* CdB2GeO6 (R-3): HSE06 bulk modulus K 162 GPa
* Lu2NS (P6_3/mmc): LAK (remark: doubtful: it includes the strain energy of another functional's geometry) E_form -1.9 eV/atom
* MgScIrNi (F-43m): HSE06 c44 78.28 GPa, Poisson's ratio (Voigt–Reuss–Hill average) 0.344, speed of sound (longitudinal, polycrystalline) 4.774 km/s, transverse elastic wave velocity in the polycrystal 2.328 km/s, elastic-constant Debye temperature T_D 314.4 K
* ZrPd2Au (Fmmm): GAM density of states N(E) averaged over approximately E_F ± 0.4 eV 0.391 states/eV per atom
* ordered Hg0.5Zn0.5PbTe2 (C2/m), on the lattice of HgSn2ZnTe4: PBEsol lowest zone-center optical phonon frequency (negative if imaginary) 39.69 1/cm
* RbMgSbCl6 (P312): MS-B86bl atomic volume 34 Å3/atom
* MnCo2Pb (Fm-3m): r2SCAN atomic volume 14 Å3/atom
* Al5N2Sb3 (Imm2): r2SCAN calculated band-gap energy 0.0 eV
* YMgB4 (P6/mmm), 2 + 2 superlattice: HSE06 atomic volume 11 Å3/atom
* Zr2InN (R-3m): HSE06 density of states N(E) averaged over approximately E_F ± 0.2 eV 0.356 states/eV per atom, mean carrier speed at the Fermi energy 4.539 10⁵ m/s
* V6AlZn (Amm2): PET-OMat-S (machine-learned potential) (remark: without LO-TO splitting) highest phonon wavenumber at q = 0 (without LO–TO splitting) 389 1/cm
* TaMo5 (Cmmm): optB88-vdW density of states N(E) averaged over approximately E_F ± 0.2 eV 0.530 states/eV per atom
* Ca3SeO6 (R-3): PET-OMat-S+D3(BJ) (machine-learned potential) atomic volume 12 Å3/atom
* InGaS3 (Cmc2_1), -0.75% biaxial strain in the (010) plane: HSE06+D3 calculated smallest direct gap 3.164 eV, energy difference ΔE with respect to the unstrained lattice 1.175 meV/atom, mean biaxial stress (tension positive) -1.040 GPa [lab value: unstrained InGaS3 (P61): band gap 2.73 eV (imaging spectroscopic ellipsometry)]
* SrPt2SiAl (I-4m2): LAK density of states N(E) averaged over approximately E_F ± 0.2 eV 0.446 states/eV per atom
* BaMnSb (P4/nmm): HSE06 (remark: not the ground state) bulk modulus K 36 GPa
* SrCuGa3 (I4mm): OFR2 atomic volume 19 Å3/atom
* MgScNi (I4mm): optPBE-vdW E_form -0.3 eV/atom
* Cd4ZnHgSe6 (Cm): SG4 (remark: doubtful: it includes the strain energy of another functional's geometry) E_form -0.5 eV/atom
* TaRu (Pnma): r2SCAN crystal density 14.68 g/cc, average distance from each atom to its closest neighbor 2.566 angstrom, length of lattice vector a 5.357 angstrom, length of lattice vector b 4.433 angstrom, lattice parameter c 5.375 angstrom, average Ru-site bond length (12 nearest neighbors) 2.833 angstrom [lab value: TaRu (L1_0, P4/mmm): density 14.83 g/cm³]
* BaCdO2 (P3_121): PET-OMat-S (machine-learned potential) isotropic shear modulus μ (Hill approximation) 16.42 GPa, Young's modulus (Voigt–Reuss–Hill average) 45.59 GPa, c11 97.11 GPa, c12 68.41 GPa, c13 49.66 GPa, c33 86.99 GPa
* ZnSnTeO6 (P312), on the lattice of CdSnTeO6: r2SCAN (remark: without LO-TO splitting) highest phonon wavenumber at q = 0 (without LO–TO splitting) 632 1/cm
* RbAlPH (P6_3mc), -1.5% biaxial strain in the (0001) plane: PBEsol atomic volume 21 Å3/atom
* ordered LaHf0.5Zr0.5Ge (Immm): HSE06 E_form -0.7 eV/atom